Calculated properties

crystal & symmetry & system & method & remark & result & experimental value \\
\hline
HfZrVO$_{6}$ & P3m1 & - & DFT (PBE) & doubtful: it includes the strain energy of another functional's geometry & formation energy per atom -2.9 eV/atom & - \\
AlP (aluminium phosphide) & R$\bar{3}$m & - & GFN1-xTB (tight binding) & - & mean atomic volume 23 Å^3/atom & - \\
MgI$_{2}$ (magnesium iodide) & - & two-dimensional crystal & HSE06 hybrid DFT & - & ionization potential 7.4 eV & - \\
ScCu$_{2}$PS$_{2}$ & I4/mmm & -2% uniaxial strain along [100] & optB86b-vdW & - & DOS near E$_{F}$ (about ±0.2 eV) 0.722 states/eV per atom & - \\
ordered In$_{0.75}$Ga$_{0.25}$Se & I$\bar{4}$2m & -0.5% biaxial strain in the (001) plane & PBE+D3(BJ) & - & computed E$_{g}$ 0.0 eV & - \\
CoCuAl$_{6}$ & P$\bar{6}$m2 & - & PET-OMat-S (machine-learned potential) & without LO-TO splitting & ω$_{max}$(Γ) 370 cm^-1 & - \\
Ca$_{2}$OCl$_{2}$ & Cmmm & - & r2SCAN meta-GGA & - & formation energy per atom -2.7 eV/atom & - \\
GeSi7 & R3 & - & r²SCAN+rVV10 & - & DOS near E$_{F}$ (about ±0.2 eV) 0.078 states/eV per atom & - \\
In$_{3}$Ga$_{4}$N$_{2}$As$_{5}$ & R3m & - & r2SCAN meta-GGA & - & formation energy per atom -0.2 eV/atom & - \\
Mg3In2GeO8 & Cm & - & DFT (PBEsol) & - & average electron effective mass 0.27 mₑ & - \\
Ta5NbN6 & Cm & at 20 GPa & r2SCAN meta-GGA & - & mean atomic volume 11 Å^3/atom & - \\
BiS$_{2}$ (bismuth disulfide) & C2/m & +1.6% uniaxial strain along [100], other dimensions held & DFT (PBEsol) & - & mean NN distance 2.452 Å; smallest first-neighbour distance of sulfur 2.059 Å; maximum first-shell S–neighbour separation r$_{max}$ 2.827 Å & - \\
ordered Sn$_{0.25}$Si$_{0.75}$O$_{2}$ & P3m1 & on the lattice of GeSi3O8 & DFT (PBEsol) & - & average electron effective mass 0.78 mₑ & - \\
TiN (titanium mononitride) & - & +1% biaxial strain in the (110) plane & DFT (PBE) & - & mean atomic volume 10 Å^3/atom & unstrained TiN (Fm-3m): volume 9.49 Å³/atom (diffraction) \\
ordered W$_{0.5}$Mo$_{0.5}$S$_{2}$ & - & two-dimensional crystal & DFT (PBEsol) & - & ionization potential 5.7 eV & - \\
ordered MoSe$_{1.25}$Te$_{0.75}$ & Pm & -1.5% biaxial strain in the (001) plane, other dimensions held & PBE+D3(BJ) & without LO-TO splitting & ω$_{max}$(Γ) 335 cm^-1 & - \\
InMnO$_{3}$ & P6$_{3}$/mmc & - & PBE+U & not the ground state & mean atomic volume 12 Å^3/atom & - \\
AlN (aluminum nitride) & - & - & PBE+D3(BJ) & - & computed minimum direct band gap 4.037 eV & band gap 6.2 eV (2H, direct) \\
Co$_{2}$Ni$_{3}$Si$_{10}$ & I4/mmm & -1.5% biaxial strain in the (001) plane & DFT (PBE) & - & DOS near E$_{F}$ (about ±0.4 eV) 0.204 states/eV per atom & - \\
SnC$_{7}$ & Pmm2 & at 2 GPa & DFT-LDA & - & DOS near E$_{F}$ (about ±0.2 eV) 0.094 states/eV per atom & - \\
GaB$_{5}$N$_{6}$ & P$\bar{6}$2m & -1.6% biaxial strain in the (11-20) plane & GFN1-xTB (tight binding) & doubtful: it relaxed to a cell whose proportions differ from the given one's by over 8% & average electron effective mass 1.22 mₑ & - \\
TaP$_{4}$ & P4/mmm & - & DFT (PBE) & - & formation energy per atom -0.2 eV/atom & - \\
Zr$_{3}$Sn$_{3}$N$_{8}$ & R$\bar{3}$m & - & PET-OMat-S (machine-learned potential) & without LO-TO splitting & ω$_{max}$(Γ) 749 cm^-1 & - \\
ordered Zr$_{0.25}$Hf$_{0.75}$S$_{2}$ & - & two-dimensional crystal & LAK & - & EA 5.1 eV & - \\